Simulation summary

Within GGA-PBEsol, zincblende copper monoxide (remark: without LO-TO splitting) is found to have a highest-frequency Γ mode without LO–TO splitting of 329 cm^-1. Experimentally, CuO (monoclinic tenorite, C2/c) has a highest zone-centre phonon of 633.5 cm⁻¹ (powder, in situ Raman).
LuScBi$_2$O$_6$ (#156) was studied in SevenNet-l3i5 (machine-learned potential) (remark: without LO-TO splitting), where its highest-frequency Γ mode without LO–TO splitting equals 515 cm^-1.
Within MEAM (force field), 4H-carborundum ((0001) biaxial strain, ε$_∥$ = +2.25%, ε$_⊥$ = 0) (remark: without LO-TO splitting) is found to have a highest-frequency Γ mode without LO–TO splitting of 1161 cm^-1. Experimentally, unstrained SiC (3-layer polytype, F-43m) has a highest zone-centre phonon of 795 cm⁻¹ (Raman).
Sn$_2$C$_3$Si$_3$ (#156) was studied in SevenNet-l3i5 (machine-learned potential) (remark: doubtful: it relaxed to a cell whose proportions differ from the given one's by over 8%; without LO-TO splitting), where its highest-frequency Γ mode without LO–TO splitting equals 653 cm^-1.
B2 ZnAg was studied in optB88-vdW (remark: without LO-TO splitting), where its highest-frequency Γ mode without LO–TO splitting equals 142 cm^-1.
Al$_2$NiRh (#123) (at a pressure of 4.5 GPa) was studied in MACE-MPA-0 (machine-learned potential) (remark: without LO-TO splitting), where its highest-frequency Γ mode without LO–TO splitting equals 388 cm^-1.
A sheet of MoTe2 was studied in GGA-PBE (remark: without LO-TO splitting), where its highest-frequency Γ mode without LO–TO splitting equals 278 cm^-1.
Within GGA-PBEsol, BaBrI (F-43m) (at 4 GPa) (remark: without LO-TO splitting) is found to have a highest-frequency Γ mode without LO–TO splitting of 121 cm^-1.
Within SevenNet-l3i5 (machine-learned potential), ordered CsPbI$_{1.5}$Br$_{1.5}$ (#25) (remark: without LO-TO splitting) is found to have a highest-frequency Γ mode without LO–TO splitting of 129 cm^-1.
Within optB88-vdW, ruthenium oxide (#136) (-1% [001] uniaxial strain) (remark: without LO-TO splitting) is found to have a highest-frequency Γ mode without LO–TO splitting of 695 cm^-1. In experiments on unstrained RuO2 (rutile, P42/mnm), the highest zone-centre phonon is 716 cm⁻¹ (single crystal, B2g, highest of Raman-active modes only, Raman scattering).
wurtzite CdSe (P63mc) (+1.6% biaxial strain in the (0001) plane) was studied in GGA-PBEsol (remark: without LO-TO splitting), where its highest-frequency Γ mode without LO–TO splitting equals 182 cm^-1.
Bi$_2$Te$_2$S (#160) was studied in MACE-MPA-0+D3(BJ) (machine-learned potential) (remark: without LO-TO splitting), where its highest-frequency Γ mode without LO–TO splitting equals 215 cm^-1.
ordered In$_{0.75}$Ga$_{0.25}$Se (#156) ((0001) in-plane biaxial strain of -3%) was studied in PBE+D3(BJ) (remark: without LO-TO splitting), where its highest-frequency Γ mode without LO–TO splitting equals 269 cm^-1.
Within GGA-PBEsol, SiGe3C4 (P-43m) (-3% biaxial strain in the (111) plane) (remark: without LO-TO splitting) is found to have a highest-frequency Γ mode without LO–TO splitting of 836 cm^-1.
Within MEAM (force field), hexagonal close-packed iridium ((0001) in-plane biaxial strain of +1%) (remark: without LO-TO splitting) is found to have a highest-frequency Γ mode without LO–TO splitting of 274 cm^-1.
Within GGA-PBE, AlInSe$_3$ (#194) (remark: without LO-TO splitting) is found to have a highest-frequency Γ mode without LO–TO splitting of 339 cm^-1.
SiGe (I-4m2) (+1% uniaxial strain along [110]) was studied in Tersoff (force field) (remark: without LO-TO splitting), where its highest-frequency Γ mode without LO–TO splitting equals 506 cm^-1. Measurements on Si0.5Ge0.5 (diamond-type random alloy, Fd-3m) find a highest zone-centre phonon of 490 cm⁻¹ (film, 300 K, Raman scattering).
Within MACE-MPA-0 (machine-learned potential), AlGaInN$_3$ (#44) (remark: without LO-TO splitting) is found to have a highest-frequency Γ mode without LO–TO splitting of 697 cm^-1.
ReCsS$_4$ (#141) was studied in MACE-MPA-0 (machine-learned potential) (remark: without LO-TO splitting), where its highest-frequency Γ mode without LO–TO splitting equals 489 cm^-1.
ordered Ge$_{0.25}$Si$_{0.75}$O$_2$ (#71) was studied in r²SCAN (remark: without LO-TO splitting), where its highest-frequency Γ mode without LO–TO splitting equals 938 cm^-1.
ordered In$_{0.75}$Al$_{0.25}$Sb$_{0.5}$As$_{0.5}$ (#160) was studied in PET-MAD-S 1.6 (machine-learned potential) (remark: without LO-TO splitting), where its highest-frequency Γ mode without LO–TO splitting equals 360 cm^-1.
Within PET-OMAD-S (machine-learned potential), SnCdAgMg (#216) (remark: without LO-TO splitting) is found to have a highest-frequency Γ mode without LO–TO splitting of 168 cm^-1.
wurtzite zinc telluride (#186) was studied in GGA-PBE (remark: without LO-TO splitting), where its highest-frequency Γ mode without LO–TO splitting equals 171 cm^-1. In the lab, ZnTe (zinc blende, F-43m) shows a highest zone-centre phonon of 177 cm⁻¹ (single crystal, 300 K, off-resonance Raman).
Within GGA-PBEsol, HgCd$_2$BeS$_4$ (#25) (remark: without LO-TO splitting) is found to have a highest-frequency Γ mode without LO–TO splitting of 522 cm^-1.
InGaAsSb (Pmm2) was studied in GGA-PBEsol (remark: without LO-TO splitting), where its highest-frequency Γ mode without LO–TO splitting equals 223 cm^-1.
GeSi$_5$C$_6$ (#156) ((0001) biaxial strain, ε$_∥$ = -4.5%, ε$_⊥$ = 0) was studied in GGA-PBE (remark: without LO-TO splitting), where its highest-frequency Γ mode without LO–TO splitting equals 976 cm^-1.
Within rev-vdW-DF2, cubic scandium(III) nitride (remark: without LO-TO splitting) is found to have a highest-frequency Γ mode without LO–TO splitting of 295 cm^-1. In experiments on ScN (Fm-3m), the highest zone-centre phonon is 340.7 cm⁻¹ (film, spectroscopic ellipsometry).
AlGa$_5$N$_6$ (#157) ((0001) in-plane biaxial strain of +1.5%) was studied in r²SCAN (remark: without LO-TO splitting), where its highest-frequency Γ mode without LO–TO splitting equals 696 cm^-1.
Within PET-MAD-S 1.6 (machine-learned potential), AlGa$_3$In$_2$Sb$_6$ (#156) (remark: without LO-TO splitting) is found to have a highest-frequency Γ mode without LO–TO splitting of 316 cm^-1.
Within PET-MAD-S 1.6 (machine-learned potential), Cu2PbGeS4 (I-4) (-1.2% biaxial strain in the (001) plane) (remark: without LO-TO splitting) is found to have a highest-frequency Γ mode without LO–TO splitting of 339 cm^-1.
Within MACE-MPA-0 (machine-learned potential), ordered YTa$_{0.5}$Nb$_{0.5}$O$_4$ (#30) (remark: without LO-TO splitting) is found to have a highest-frequency Γ mode without LO–TO splitting of 805 cm^-1.
Be3CS (P3m1) was studied in PBE+D3(BJ) (remark: without LO-TO splitting), where its highest-frequency Γ mode without LO–TO splitting equals 745 cm^-1.